compound & space group & system & theory & remark & result & experiment \\
\hline
Sr$_{2}$Mg$_{3}$O$_{5}$ (strontium magnesium oxide) & Immm & uniaxial strain ∥ [001]: +1.6%, transverse dimensions constant & PBEsol & without LO-TO splitting & highest optical phonon frequency at Γ 561 1/cm & - \\
MnFeNiGa intermetallic & F-43m & at 2.5 GPa & PBEsol+SOC & - & magnetization M 1.00 μB/atom & MnFeNiGa (F-43m) at ambient pressure: saturation moment per atom = 0.8625 μB (5 K, SQUID magnetometry) \\
SiC$_{3}$ & P31m & - & PET-OMAD-S (machine-learned potential) & - & compression modulus 285 GPa & - \\
La2ScSn2 & Immm & on the lattice of La2ScGe2 & r2SCAN & - & room-temperature resistivity 50.7 μΩ-cm & - \\
zinc-blende CdS & - & (110) biaxial strain, ε = +1% & PBEsol & doubtful: two programs disagree under PBEsol & orientation-averaged phonon thermal conductivity at 300 K 16.02 W/(m·K); average lattice thermal conductivity of the isotopically pure crystal at 300 K 16.90 W/(m·K) & unstrained CdS (phase not stated): thermal conductivity = 0.16 W/(cm K) (300 K, lattice part) \\
beta-Pt$_{2}$Si & - & - & r2SCAN & - & DOS within ~0.2 eV of E$_{F}$ 0.197 states/eV per atom & - \\
AlBNP & P3m1 & +1.5% biaxial strain parallel to (0001), zero out-of-plane strain & r2SCAN & - & mean nearest-neighbour distance 1.786 Å; shortest P–X distance (X in the first shell) 1.997 Å; maximum first-shell bond length around phosphorus 1.997 Å & - \\
Ba$_{2}$LuAsO$_{6}$ & Fm-3m & - & SevenNet-l3i5+D3(BJ) (machine-learned potential) & - & formation energy from the elements -2.72 eV/atom & - \\
La$_{2}$Mn$_{2}$O$_{3}$S$_{2}$ & I4/mmm & fixed La$_{2}$Fe$_{2}$O$_{3}$S$_{2}$ cell & r2SCAN & - & frequency of the lowest Γ-point optical mode (negative values denote imaginary frequencies) 40.97 1/cm & - \\
HfRh$_{2}$Zn intermetallic & Immm & - & HSE06 & - & V/N 15.1 A^3/atom & - \\
Pb$_{2}$Sb$_{2}$O$_{4}$BrCl & Amm2 & uniaxially strained by -0.8% along [001] & PBEsol & - & total (electronic + ionic) dielectric constant 27.1 & - \\
Ti$_{3}$VCN & Imm2 & - & PBEsol & - & V/N 12.2 A^3/atom & - \\
Na$_{2}$MgZnAs$_{2}$ (sodium magnesium zinc arsenide) & P-4m2 & - & PBEsol & - & hole effective mass m$_{h}$* harmonically averaged over directions 0.091 mₑ; VRH shear modulus G 19.48 GPa; E$_{VRH}$ 50.94 GPa; stiffness matrix element C11 72.86 GPa; stiffness matrix element C12 36.70 GPa & - \\
ordered Sc$_{0.5}$In$_{0.5}$N & I4$_{1}$/amd & at 5 GPa & r2SCAN & - & ΔV/V$_{0}$ -2.373 % & - \\
C & Fd-3m & -1.2% uniaxial strain along [111] & SCC-DFTB (tight binding) & - & E(ε) − E(0) 3.573 meV per atom; uniaxial stress (tension positive) -17.18 GPa & - \\
K4SiGeAs4 & I222 & - & PBEsol & - & calculated E$_{g}$^dir 1.020 eV & - \\